DFT results

PBE0@PBE gives anatase-type stannic oxide a calculated band gap of 4.23 eV. Experimentally, SnO2 (P42/mnm) has a band gap of 3.6 eV (n-type). PBEsol gives tetragonal Ca2CoAg (space group P4/mmm, No. 123) (under biaxial strain of -2% in the (001) plane) a calculated band gap of 0.00 eV. optB88-vdW predicts that orthorhombic ordered Zr0.5Ti0.5Si (space group Pmmm, No. 47) (at 12 GPa) has a calculated band gap of 0.00 eV. WC gives tetragonal Sr6CN2Se (space group P4/mmm, No. 123) a calculated band gap of 0.00 eV. GW (G0W0 from PBE) predicts that ZrSSe (space group P3m1) (-1.2% uniaxial strain along [11-20]) has a calculated band gap of 0.83 eV. Experiment gives unstrained ZrSSe (alloy, P-3m1) a band gap of 1.32 eV (optical absorption). LAK gives Ba2TiMoO6 (space group P4/mmm) a calculated band gap of 0.00 eV. LDA gives monoclinic WGeSiO6 (space group P2, No. 3) (at 3 GPa) a calculated band gap of 2.53 eV. r2SCAN predicts that a two-dimensional (2D) nanosheet of Zr2PtS3Se3 has a calculated band gap of 1.08 eV. PBE gives tetragonal Ru2CoPtSi8 (space group P4mm, No. 99) a calculated band gap of 0.00 eV. PBE0@PBE predicts that monoclinic ordered Mg0.5Zn0.5O (space group C2/m, No. 12) has a calculated band gap of 4.82 eV. Experimentally, Mg0.5Zn0.5O (alloy) has a band gap of 4.5 eV (film). HSE06 predicts that hexagonal AlGa5N6 (space group P-6m2, No. 187) has a calculated band gap of 2.59 eV. HSE06@PBE gives trigonal ordered Mg0.25Cd0.25Zn0.5O (space group P3m1, No. 156) (+2% uniaxial strain parallel to [11-20]) a calculated band gap of 1.91 eV. PBE gives orthorhombic Ti3MoN2 (space group Imm2, No. 44) (under biaxial strain of -2% in the (001) plane) a calculated band gap of 0.00 eV. PBE+D3(BJ) gives GaAlSb2 (space group P3m1) a calculated band gap of 0.25 eV. HSE06@PBE predicts that MoWO6 (space group P4mm) has a calculated band gap of 1.78 eV. SCAN gives orthorhombic titanium orthosilicate (space group Pmc21, No. 26) a calculated band gap of 4.21 eV.